First-principles data

[r²SCAN+rVV10] LiPbZnTaO₆ [R3]: V/N = 11.4 Å^3/atom
[r2SCAN] Mg₃NiSi₄P₈ [C2] (remark: the magnetic order is undecided): maximum atomic magnetic moment μ_max = 1.19 μ_B, spontaneous magnetization = 0.07 T
[PBEsol] LaZr₃₅ [P6̄m2]: ΔH_f = 0.02 eV atom⁻¹
[r2SCAN] ThW6S8 [R-3], neutral S vacancy: vacancy-induced change in total magnetic moment = 0.00 μ_B
[r2SCAN] Heusler MgNi₂Sn: compression modulus = 130 GPa
[r2SCAN] CsCuAu₄ (110) [Cmmm]: WF = 2.64 eV
[r²SCANh] Mg₁₁InSe₄S₈ [P1], non-spin-polarized: mass density = 2.73 g/cm3
[a hybrid's calculation of manganese's light (HSE06 ΔSCF on r²SCAN+U's structure, scaled to measurement)] MgBe₂Cl₆ [Fdd2]: emission energy E_em of Mn²⁺ = 1.96 eV
[r2SCAN] Ca₉Re₁₀O₄₀ [I4̄]: shear modulus G = 30 GPa, elastic modulus (E) = 78 GPa
[r2SCAN] Tl₂ZrO₃ [Pnma]: theoretical energy gap = 2.21 eV
[r2SCAN] InAs₃O₉ [P6̄c2]: mass density = 3.60 g/cm3, energy above the convex hull of competing phases = 45 meV/atom, atomization energy per atom = 4.16 eV atom⁻¹
[r2SCAN] Mn₃Co₂As₅ (101̄0) [P6₃/mmc]: surface formation energy = 1.07 J m⁻²
[PBEsol] Ta₆PdTe [Cmcm]: magnetic moment per atom = 0.00 Bohr magnetons per atom
[r2SCAN] ZrMnSi [Pnma]: V/N = 16.2 Å^3/atom
[HSE06] BeSn₂Si₂O₇ [P4̄2₁m]: theoretical direct band gap = 3.89 eV
[r²SCAN+rVV10] Lu₂O₂Se [I4/mmm]: compression modulus = 101 GPa
[r²SCAN+rVV10] Sr₂PtO₃ [Imm2]: ΔH_f = -2.27 eV atom⁻¹
[r²SCAN+U] Li₆MnO₄ [P4₂/nmc]: ΔH_f = -2.02 eV atom⁻¹
[PET-MAD, by classical dynamics] NaTlCu₁₂Al₁₆Th₂O₄₈ [Fm3̄], temperature: 1600: mean linear thermal expansion coefficient from 300 to 1600 K by molecular dynamics with a universal interatomic potential = 11.0 10⁻⁶/K
[r2SCAN] CuSi₂P₃ [Cc]: mass density = 3.30 g/cm3, energy above the convex hull of competing phases = -100 meV/atom, atomization energy per atom = 4.18 eV atom⁻¹
[r2SCAN] KCu3Cr6O12 [P-62m]: V/N = 12.3 Å^3/atom
[r2SCAN] Zr₂₃O₄N₂₈ [C2/m]: magnetic moment per atom = 0.00 Bohr magnetons per atom
[PBEsol] Sc₂Ni [Fd3̄m], compare: structure: volume calculated with the PBEsol functional = 17.72 Å^3/atom, E_form at the PBEsol level = -0.356 eV atom⁻¹
[r2SCAN] Ca₈Au₃Si₁₂ [Amm2]: compression modulus = 70 GPa
[r2SCAN] CsCuMgTe₂ [I4̄m2]: mass density = 4.97 g/cm3, energy above the convex hull of competing phases = 13 meV/atom, atomization energy per atom = 3.07 eV atom⁻¹
[HSE06] InGa₇N₈ [Cm]: theoretical energy gap = 2.71 eV
[r2SCAN] ScInI₆ [R3]: ΔH_f = -1.03 eV atom⁻¹
[r2SCAN] NdThCN (001) [P4/nmm]: WF = 1.93 eV
[r2SCAN] Ir3Si2 [P-6m2]: V/N = 15.0 Å^3/atom
[r2SCAN] LaB3N4 [P-62c]: mass density = 5.14 g/cm3, energy above the convex hull of competing phases = 124 meV/atom, atomization energy per atom = 6.54 eV atom⁻¹
[HSE06] MgAl₄As₄Te [Pca2₁]: theoretical direct band gap = 2.30 eV, theoretical E_gap with SO coupling = 2.18 eV
[r2SCAN] GdAgCd10O8S4 [P1] (remark: the magnetic order is undecided): maximum atomic magnetic moment μ_max = 6.84 μ_B, spontaneous magnetization = 0.20 T, lowest energy among non-FM spin configurations, referenced to FM = 0.0 meV per magnetic atom